Compound  Space group  System  Theory  Remark  Result  experiment
Ti2VMoN4  Cm  +3.6% biaxial strain in the (010) plane  PET-MAD-S 1.6 (machine-learned potential)  -  average volume per atom 10 Å³/atom  -
Pb3S2Se  #139  (001) in-plane biaxial strain of +1%, no out-of-plane cell relaxation  HSE06@PBE  -  calculated band gap 0.6 eV  -
Cs2FCl  #166  -  vdW-DF-cx  -  stiffness matrix element C33 33.74 GPa; stiffness matrix element C44 16.42 GPa  -
Sc2YGaN4  Pmmm  -  PET-OMat-S (machine-learned potential)  -  formation enthalpy -1.4 eV/atom  -
barium lead hafnium oxide BaPbHf2O6  #8  -  DFT (LDA)  -  calculated smallest direct gap 3.858 eV  -
sodium palladium selenide Na2Pd3Se4  #70  -  DFT-PBEsol  -  calculated band gap 0.4 eV  -
indium gallium aluminum nitride In4GaAlN6  #156  -  DFT-PBE  -  calculated band gap 0.2 eV  -
InGaPAs  #6  -  HSE06@PBE  -  calculated smallest direct gap 1.187 eV  -
W3MoS4Se4  Pm  +0.75% uniaxial strain along [010]  PBE+D3(BJ)  -  calculated band gap 0.7 eV  -
MgPb3O4  I4mm  +1.5% biaxial strain in the (001) plane  rev-vdW-DF2  doubtful  directionally averaged hole effective mass (harmonic mean) 3.200 m_e  -
Co3NiSiSn  #156  -  SevenNet-0 (machine-learned potential)  -  average volume per atom 12 Å³/atom  -
TiMo intermetallic  #65  -0.5% (001) biaxial strain  DFT-PBEsol  -  DOS within ~0.2 eV of EF 1.232 states/eV per atom; avg. Fermi velocity vF 4.356 10⁵ m/s  -
rock-salt YSb  -  lattice parameters set to YBi values  DFT-r2SCAN  -  bulk modulus B 52 GPa  YSb (Fm-3m): bulk modulus = 58 GPa (synchrotron powder X-ray diffraction under pressure)
calcium cadmium oxide Ca3CdO4  #65  -  DFT-PBEsol  -  a-axis lattice constant 6.689 angstrom; b-axis length 9.510 angstrom; unit-cell edge length c 3.375 angstrom; calculated density 4.589 g/cm3; average nearest-neighbor distance 2.362 angstrom; shortest Ca nearest-neighbour distance 2.344 angstrom  -
A15 Cr3Pt  Pm-3n  started as P42/mmc  DFT-PBEsol  -  average volume per atom 12 Å³/atom  volume = 13.03 Å³/atom (diffraction)
antifluorite Mg2C  -  uniaxial strain ∥ [001]: -2.4%  DFT-PBEsol  -  static relative permittivity 16  -
FeNi3Si2  P-3m1  at 3 GPa  WC  -  DOS within ~0.2 eV of EF 0.571 states/eV per atom; spin polarization near EF -11.13 %; largest single-site spin moment (m_max) 0.812 μB  -
NiAl4 intermetallic  #12  external pressure of 10 GPa  DFT-PBE  -  DOS within ~0.2 eV of EF 0.339 states/eV per atom  -
ZnGePAs  #24  -  GLLB-SC  -  calculated smallest direct gap 1.066 eV  -
CoPtAl5 intermetallic  #8  -  DFT-PBE  doubtful: it includes the strain energy of another functional's geometry  formation enthalpy -0.3 eV/atom  -
magnesium cadmium aluminum oxide MgCdAl4O8  #216  -  DFT-PBE  -  a-axis lattice constant 8.333 angstrom; calculated density 4.277 g/cm3; average nearest-neighbor distance 1.960 angstrom; shortest Cd nearest-neighbour distance 2.095 angstrom; largest Cd–ligand distance in the first coordination shell 2.095 angstrom  -
rock-salt GeS  #225  -  rev-vdW-DF2  -  calculated density 4.392 g/cm3; average nearest-neighbor distance 2.705 angstrom; a-axis lattice constant 5.410 angstrom; shortest Ge–X distance (X any atom) 2.705 angstrom  GeS (amorphous): density = 3.31 g/cm³ (red-brown form, specific gravity)
AgBSn  #194  -  PET-OMAD-S (machine-learned potential)  -  average volume per atom 18 Å³/atom  -
sodium scandium telluride NaScTe2  #140  external pressure of 1 GPa  PBE0  -  calculated smallest direct gap 2.371 eV  -